Computed values

r²SCAN run on KC2N3 [P21/c] finished: atomic volume = 15.2 Å3/atom; vs measured: volume 17.37 Å³/atom (diffraction)
r²SCAN+rVV10 run on V3O2Te4 [C2/m, #12] finished: atomic volume = 23.6 Å3/atom